Formula; Space group; System; Theory; Remark; Volume [Å³ per atom]; experimental value
Ti2CoNiGe2; Pmc21; -; PET-OMat-S (machine-learned potential); -; 13.9; -
Ni3AgCuGa3; Pmm2; +1.5% biaxial strain in the (100) plane; DFT (r2SCAN); -; 13.2; -
monoclinic Cs₃KAg₂P₂; Pm; -; DFT (PBEsol); -; 32.0; -
C6H18AlCl3N2; Pnma; +2% uniaxial strain along [100]; PET-OMAD-S+D3(BJ) (machine-learned potential); -; 9.5; unstrained C6H18AlCl3N2 (Pnma): volume = 10.38 Å³/atom (203 K, diffraction)
Sc2V2O7; C2/m; spins alternating (110) planes; DFT (PBEsol); -; 12.5; -
rhombohedral Nb₂V₃Fe; R3̄m; -; SevenNet-0 (machine-learned potential); -; 14.6; -
hexagonal HfCuIn; P6̄2m; +1% (0001) biaxial strain; PET-OMat-S (machine-learned potential); -; 18.5; -
tetragonal LuScSi; I4/mmm; -; r2SCAN-L; -; 21.6; -
orthorhombic TiAlMo₅; Fmm2; -; EAM (force field); -; 16.2; -
orthorhombic Sc₂IrCoGa₄; Amm2; -; DFT (r2SCAN); -; 16.1; -
orthorhombic CoNiAl₂; Pmma; +2% (010) biaxial strain; EAM (force field); -; 11.6; -
tetragonal Al₄SbSe₃; I4/mmm; -; DFT (PBEsol); -; 20.5; -
trigonal Sb₂Se₃ (antimony selenide); P3̄m1; -; HSE06+D3(BJ); -; 25.9; Sb2Se3 (Pnma): volume = 27.09 Å³/atom (diffraction)
spinel MgTi₂O₄; -; -; PET-OMat-S (machine-learned potential); -; 11.2; -
1T-TiSe2; P-3m1; +0.75% uniaxial strain along [1-100]; vdW-DF; -; 24.6; unstrained TiSe2 (P-3m1): volume = 21.80 Å³/atom (diffraction)
tetragonal MgTaOs₂; P4/mmm; -; PBEsol+SOC; -; 15.3; -
tetragonal CdAs₂ (cadmium diarsenide); I4₁22; +0.8% (100) biaxial strain; DFT (PBEsol); -; 24.6; -
trigonal SnSeO; P3₁; -; DFT (PBEsol); -; 24.5; -
HfPdFeGa; F-43m; -; MACE-MPA-0 (machine-learned potential); not the ground state; 15.1; -
tetragonal Ta₃Nb₄Fe; P4/mmm; AFM, alternating (001) planes; DFT (PBEsol); doubtful: differences from other cells or methods may come from unequal k-meshes, smearings or other settings; 16.6; -
hexagonal Fe₃Sn; P6₃/mmc; ε_[11̄00] = -0.5%, uniaxial; DFT (PBEsol); -; 13.2; unstrained Fe3Sn (P63/mmc): volume = 13.98 Å³/atom (diffraction)
tetragonal ScPt₅Sb; P4/mmm; ε_[100] = +1.2%, uniaxial; DFT (PBEsol); -; 17.1; -
cubic Laves phase lanthanum dialuminide; -; -; HISS; -; 22.5; -
orthorhombic VFePd₄; Cmmm; -; MACE-MPA-0 (machine-learned potential); -; 14.4; -
cubic MgMo₅Se₈; F4̄3m; -; r2SCAN+SOC; -; 21.6; -
tetragonal RhPt₅; P4/mmm; +4.5% (001) biaxial strain; DFT (PBEsol); -; 15.2; -
Ir3Fe3Cu2; Cmmm; -3.6% biaxial strain in the (001) plane; hybrid DFT (HSE06); doubtful; 12.7; -
rhombohedral MnRu₂Zn; R3̄m; -; DFT (r2SCAN); -; 13.2; -
tetragonal HfAlN; P4/nmm; -; BEEF-vdW; -; 13.5; -
hexagonal NbTaAl; P6₃/mmc; -; DFT (PBEsol); -; 16.8; -
MoCo2Pt; I4/mmm; at 10 GPa; DFT (PBEsol); -; 12.2; -
rhombohedral GeSi₇; R3̄m; +2.4% (0001) biaxial strain; hybrid DFT (HSE06); -; 22.4; -